Q: What does PBEsol give for NiAs-type magnesium telluride?
A: The V/N is 25.8 Å³/atom.
In experiments on MgTe (P63mc), the volume is 33.00 Å³/atom (diffraction).

Q: What does MACE-MPA-0 (machine-learned potential) give for FeGeMn<sub>2</sub> in F-43m?
A: The bulk elastic modulus is 138 GPa.

Q: What does r2SCAN+D3(BJ) give for Cl<sub>6</sub>HgPt in C2/m (uniaxially strained by +3% along [001], zero transverse strain)?
A: The strain energy is 3.011 meV/atom and the axial stress under uniaxial loading (tensile positive) is 1.242 GPa.

Task: estimate the MACE-MPA-0 (machine-learned potential) result for Ni<sub>2</sub>PSiY in I4mm.
Answer: formation enthalpy -0.95 eV/atom

Q: What does r²SCAN give for AlGa<sub>3</sub>PSb<sub>3</sub> in Cm ((010) in-plane biaxial strain of -2%)?
A: The V/N is 25.9 Å³/atom.

Q: What does PET-OMat-S (machine-learned potential) give for AcLi<sub>2</sub>NaP<sub>2</sub> in P-3m1?
A: The V/N is 20.3 Å³/atom.

Q: What does PBEsol give for Au<sub>2</sub>MoPd<sub>2</sub> in P-3m1 (remark: without LO-TO splitting)?
A: The highest-frequency Γ mode without LO–TO splitting is 232 cm-1.

Q: What does MACE-MPA-0 (machine-learned potential) give for Sc2PdCu in P4/mmm?
A: The arithmetic mean of the Voigt and Reuss shear moduli is 38.86 GPa, the polycrystalline Young's modulus (Hill) is 101.7 GPa, the C11 is 130.1 GPa, the C12 is 67.71 GPa, the C13 is 64.77 GPa and the C33 is 142.1 GPa.

Q: What does MACE-MPA-0 (machine-learned potential) give for LaZr2N3 in I4/mmm?
A: The V/N is 14.2 Å³/atom.

Q: What does LDA give for BaF<sub>6</sub>KLa in P-6 (lattice fixed to that of KLaPbF<sub>6</sub>)?
A: The computed bandgap energy is 6.72 eV.

Q: What does r2SCAN+D3(BJ)-ATM give for cadmium cyanamide (CdCN<sub>2</sub>) in R-3m ((0001) in-plane biaxial strain of +0.5%)?
A: The V/N is 13.2 Å³/atom.
When unstrained CdCN2 (R-3m) is measured, the volume is 13.10 Å³/atom (diffraction).

Task: estimate the rigid-ion Morse (force field) result for Ba2SrTiSn2O9 in P-3m1.
Answer: arithmetic mean of the Voigt and Reuss shear moduli 90.22 GPa, polycrystalline Young's modulus (Hill) 227.2 GPa, C11 286.6 GPa, C12 98.41 GPa, C13 88.06 GPa and C33 293.7 GPa

Task: estimate the BLYP result for F<sub>2</sub>GePb<sub>2</sub>Te<sub>2</sub> in P-4m2 (remark: without LO-TO splitting).
Answer: highest-frequency Γ mode without LO–TO splitting 218 cm-1

Task: estimate the MACE-MPA-0 (machine-learned potential) result for YCoAl5 in P4/mmm (+1% uniaxial strain along [100]) (remark: without LO-TO splitting).
Answer: highest-frequency Γ mode without LO–TO splitting 369 cm-1

Task: estimate the LDA (VWN) result for indium oxide (In<sub>2</sub>O<sub>3</sub>) in P6<sub>3</sub>/mmc.
Answer: computed smallest direct gap 1.065 eV
Experiment gives In2O3 (cubic bixbyite, Ia-3) a band gap of 2.9 eV.

Q: What does SevenNet-0 (machine-learned potential) give for Pt6InSi in P4/mmm?
A: The min. optical phonon freq. at Γ (imag. as negative) is -117.6 cm-1.

Q: What does PBEsol give for C<sub>3</sub>OZr<sub>4</sub> in Pm-3m?
A: The V/N is 12.5 Å³/atom.

Task: estimate the r²SCAN result for CaCuGa<sub>6</sub> in P4/mmm.
Answer: DOS near E<sub>F</sub> (about ±0.2 eV) 0.191 states/eV per atom

Task: estimate the PET-MAD-S 1.6 (machine-learned potential) result for MgSe<sub>3</sub>Zn<sub>2</sub> in Cm.
Answer: bulk elastic modulus 56 GPa

Q: What does HSE06 give for CrGeS<sub>2</sub> in R-3m (remark: not the ground state)?
A: The computed bandgap energy is 0.00 eV.

Task: estimate the PBEsol result for Ca<sub>2</sub>O<sub>5</sub>Sc<sub>2</sub> in C2/m.
Answer: formation enthalpy -3.32 eV/atom

Task: estimate the PBEsol result for cubic Cs2NaAlF6 in Fm-3m (+1% biaxial strain in the (001) plane).
Answer: strain energy 0.443 meV/atom and half-trace of the in-plane stress tensor (compression negative) 0.444 GPa

Task: estimate the r2SCAN+D3(BJ) result for Al<sub>2</sub>Li<sub>3</sub>MgZn<sub>6</sub> in R3m.
Answer: formation enthalpy -0.17 eV/atom

Q: What does HSE06+D3 give for HP1-silicon disulfide in P2<sub>1</sub>/c?
A: The computed smallest direct gap is 4.527 eV.

Q: What does HSE06 give for AlBaFSi in P4/nmm?
A: The bulk elastic modulus is 53 GPa.

Q: What does r²SCAN give for CrB-type VB in Cmcm (-2.4% uniaxial strain along [010]) (remark: without LO-TO splitting)?
A: The highest-frequency Γ mode without LO–TO splitting is 792 cm-1.

Task: estimate the PBEsol result for Cl<sub>5</sub>FGaTl in P1 (remark: doubtful).
Answer: static relative permittivity 18.8

Q: What does PBEsol give for Ga<sub>6</sub>InP<sub>7</sub> in R3m ((0001) in-plane biaxial strain of -1%)?
A: The min. optical phonon freq. at Γ (imag. as negative) is 39.57 cm-1.

Task: estimate the PBEsol result for AlInN<sub>4</sub>Sc<sub>2</sub> in P3m1.
Answer: electron effective mass 0.30 m_0

Q: What does r2SCAN+SOC give for Ge<sub>3</sub>Si<sub>6</sub>Sn in R3m ((0001) in-plane biaxial strain of +1.2%)?
A: The computed smallest direct gap is 0.248 eV.

Q: What does PBEsol give for Sn3ZnSe4 in Amm2 (remark: without LO-TO splitting)?
A: The highest-frequency Γ mode without LO–TO splitting is 173 cm-1.

Q: What does MACE-MPA-0+D3(BJ) (machine-learned potential) give for CsLaTe<sub>2</sub> in R3m (under uniaxial strain of -2.4% in the [11-20] direction)?
A: The V/N is 42.1 Å³/atom.